Tantalum substituting for titanium (Ta_Ti) in TiSi (No. 65) (substituted fraction x = 1/16) was studied in DFT (PBEsol), where its a-axis lattice constant equals 3.594 Å, its unit-cell edge length b equals 4.175 Å, its lattice constant c equals 3.787 Å, its ⟨d_NN⟩ (dopant site, 12-fold coordination) equals 2.750 Å and its relative change in mean atomic volume equals 0.662 %.
Within DFT (PBEsol), lead substituting for zirconium (Pb_Zr) in HfZrCN (No. 160) (12.5% Pb doping) is found to have an a-axis lattice constant of 3.262 Å, a lattice constant c of 16.02 Å, a ⟨d_NN⟩ (dopant site, 6-fold coordination) of 2.457 Å and a relative change in mean atomic volume of 2.205 %.
FeCo2Pt (No. 47) was studied in EAM (force field), where its Hill shear modulus equals 47.56 GPa, its E_Hill equals 131.1 GPa, its polycrystalline Poisson's ratio ν (Hill average) equals 0.378, its longitudinal sound speed in the polycrystalline material equals 4.325 km s⁻¹, its shear sound speed (polycrystalline) equals 1.915 km s⁻¹ and its elastic-constant Debye temperature T_D equals 282.6 K.
Measurements on GeSe2 (I-42d) find a = 5.731, c = 9.691 Å (powder X-ray diffraction). GeSe2 (I-42d) was studied in DFT (PBE), where its a-axis lattice constant equals 6.056 Å and its lattice constant c equals 9.639 Å.
Measurements on the (001) surface of Fe (Im-3m) find a work function of 4.4 eV ((001) face, approximate value). the (001) bcc Fe surface (4.2-Å-thick slab) was studied in DFT (PBEsol), where its WF equals 3.93 eV.
the (101) LaRu2P2 surface (No. 139) (7.5-Å-thick slab) was studied in MACE-MPA-0 (machine-learned potential), where its surface energy equals 1.31 J m⁻².
Li4GeSiS6 (Cm) was studied in MACE-MPA-0 (machine-learned potential) (remark: without LO-TO splitting), where its highest Γ-point phonon frequency equals 544 cm⁻¹.
Indium substituting for hafnium (In_Hf) (site 2 of 2) in Hf2TiVO8 (No. 6) (substituted fraction x = 1/4) was studied in TPSS, where its net spin magnetic moment per cell equals 1 μ_B and its maximum local spin moment equals 0.803 μ_B.
Antimony substituting for iridium (Sb_Ir) (site 2 of 2) in RuIr3O8 (No. 65) (substituted fraction x = 1/6) was studied in DFT (PBE), where its electronic density of states near the Fermi level (within about 0.4 eV) equals 0.452 states/eV per atom.
Experimentally, Y2O3 (Ia-3) has a formation enthalpy of -1906.7 kJ/mol. hexagonal Y2O3 (No. 164) was studied in RPBE, where its ΔH_f equals -3.42 eV/atom.
Within DFT (PBE), the (100) surface of HfSiTe (P4/nmm) (9.1 Å film) is found to have a surface energy of 1.42 J m⁻².
Neutral antisite copper on the zinc sublattice (Cu_Zn) in Cu2ZnO4 (No. 70) (28-atom cell, chemical potentials of the pure elements) was studied in DFT (PBE), where its formation energy E_f equals 1.97 eV.